First-principles data

| compound | space group | system | theory | remark | result | lab value |
|---|---|---|---|---|---|---|
| PdTe2 | Pa-3 | - | PBEsol | - | atomic volume 23.9 Å³ per atom | PdTe2 (P-3m1): volume 23.90 Å³/atom (113 K, diffraction) |
| Bi2Te3 | - | sheet | HSE06@PBE | - | theoretical VBM–CBM gap 1.37 eV | - |
| VGeSi | Fdd2 | - | PBEsol | - | formation energy -0.36 eV/atom | - |
| HgGa₂S₄ | Fmm2 | - | PBE | doubtful: it includes the strain energy of another functional's geometry | energy relative to the ordered I-4 structure 5.079 meV/atom | - |
| BaCaHf₂O₆ | P4mm | P4mm-type order, 33% pairs of dissimilar atoms | MACE-MPA-0 (machine-learned potential) | - | energy relative to the ordered I4mm structure 10.76 meV/atom | - |
| MoIr | P-6m2 | - | PBEsol | - | formation energy -0.21 eV/atom | - |
| VMoGe4 | P6222 | - | PBE | - | net spin moment 0.06 μB per atom | - |
| GaBP₂ | P3m1 | (0001) plane strained biaxially by +1.6%, remaining dimensions unchanged | GLLB-SC | - | harmonic mean of the directional hole effective masses 0.332 m_e | - |
| NiCl₂ | C2/m | - | HSEsol | not the ground state | highest spin moment of any atom 1.678 μB | NiCl2 (R-3m): ordered moment 2.11 μB (for Ni) |
| TaMo₂ReS₈ | Pmm2 | - | LDA | - | harmonic mean of the directional hole effective masses 0.711 m_e | - |
| Ba₂ZrTiO₆ | Amm2 | (001) biaxial strain, ε = -3% | PBE | - | harmonic mean of the directional hole effective masses 1.444 m_e | - |
| Sr₂ScNbO₆ | I4/m | - | PBE | doubtful | harmonic mean of the directional hole effective masses 2.235 m_e | - |
| CaF2-type NiSi₂ | - | 8 GPa | WC | - | theoretical VBM–CBM gap 0.00 eV | - |
| AlGaN₂ | P3m1 | - | PBE | - | second-order elastic constant C33 368.6 GPa; second-order elastic constant C44 96.92 GPa; νH 0.246; empirically predicted hardness HV 16.93 GPa; polycrystalline longitudinal elastic wave velocity vl 8.486 km s⁻¹; speed of sound (shear waves, polycrystal) 4.924 km s⁻¹ | - |
| GaLuO₃ | R-3 | - | SevenNet-0 (machine-learned potential) | - | Voigt–Reuss–Hill shear modulus 63.10 GPa; Young's modulus (Voigt–Reuss–Hill average) 169.2 GPa; second-order elastic constant C11 286.9 GPa; second-order elastic constant C12 155.1 GPa; second-order elastic constant C13 116.2 GPa; second-order elastic constant C33 253.8 GPa | - |
| Cs4V2O7 | P63/mmc | - | PBE+U | - | unit-cell edge length a 6.597 Å; lattice parameter c 17.54 Å | - |